Computed values

compound	space group	system	theory	remark	result	measured
Sn₂GeSi₃N₈	R3m	Ce_Sn defect (4-fold site), 1/4 substitution	HSE06	-	calculated widest gap near the Fermi level 2.057 eV; calculated gap between filled and empty levels 2.057 eV	-
Pt₆Pd₆S₂₃Cl	Cm	-	HSE06+D3(BJ)	-	calculated widest gap near the Fermi level 0.508 eV; calculated gap between filled and empty levels 0.307 eV; largest spin moment on one atom 0.241 μB	-
MgZnSiO₄	Cm	neutral V_Si defect (site 2 of 2), 28-atom supercell	HSE06	doubtful	calculated widest gap near the Fermi level 1.701 eV	-
Na₂In₂SiS₆	Cc	-	BEEF-vdW	-	calculated widest gap near the Fermi level 2.480 eV; calculated gap between filled and empty levels 2.480 eV	band gap 3.27 eV (monoclinic)
PbSn₃S₄	Pm	neutral V_Sn defect (site 1 of 3), 32-atom supercell	HSE06	-	calculated widest gap near the Fermi level 1.032 eV; calculated gap between filled and empty levels 0.000 eV	-
MgHgO2	R-3m	Bi substituting for Hg, 1 in 13	optB88-vdW	doubtful: the moment doesn't fit the electron count, so bands are partly filled on this k-mesh	calculated widest gap near the Fermi level 0.982 eV; calculated gap between filled and empty levels 0.000 eV	-
zinc metasilicate (ZnSiO₃)	Ibam	Fe_Si defect, 1/8 substitution	r2SCAN	-	calculated widest gap near the Fermi level 1.451 eV; calculated gap between filled and empty levels 0.581 eV	-
KSrBrI2	Cmcm	S substituting for Br, 25% S	HSE06	-	calculated widest gap near the Fermi level 2.967 eV; calculated gap between filled and empty levels 1.777 eV; net spin moment of the cell 1 μB	-
Li₃SbNi₂O₆	C2/m	neutral Li_Ni defect, 36-atom supercell	PBEsol	doubtful	calculated widest gap near the Fermi level 1.038 eV	-
Ga6Al9As2P10Sb3	C2	close pair	PBEsol	-	calculated widest gap near the Fermi level 0.752 eV; calculated gap between filled and empty levels 0.752 eV	-
germanium diiodide (GeI₂)	R3̄m	-	rVV10	-	calculated widest gap near the Fermi level 1.837 eV; calculated gap between filled and empty levels 1.837 eV	GeI2 (P-3m1): band gap 2.59 eV (optical measurement)
MgFePO₅	P1	neutral V_Fe defect, 32-atom supercell	r2SCANh	-	calculated widest gap near the Fermi level 1.817 eV; calculated gap between filled and empty levels 1.817 eV; net spin moment of the cell 4 μB; largest spin moment on one atom 3.269 μB	-
copper tungstate (CuWO₄)	P2₁/c	Ta_W defect, 1/4 substitution	HSE06	not the ground state	calculated widest gap near the Fermi level 0.842 eV; calculated gap between filled and empty levels 0.842 eV; net spin moment of the cell 5 μB; largest spin moment on one atom 1.084 μB	CuWO4 (phase not stated): band gap 2.3 eV (approximate, n-type)
thallium tetrafluoroaluminate (TlAlF₄)	C2/c	-	HISS	-	calculated widest gap near the Fermi level 5.750 eV; calculated gap between filled and empty levels 5.750 eV	-
In₇GaSe₅S₃	P3m1	neutral V_Se defect (site 2 of 5), 48-atom supercell	M05-2X	-	calculated widest gap near the Fermi level 3.315 eV; calculated gap between filled and empty levels 3.315 eV	-
W₃MoS₃Se₅	P3m1	neutral V_Se defect (site 5 of 5), 36-atom supercell	GFN1-xTB (tight binding)	doubtful: it relaxed to a cell whose proportions differ from the given one's by over 8%	calculated widest gap near the Fermi level 0.437 eV; calculated gap between filled and empty levels 0.437 eV	-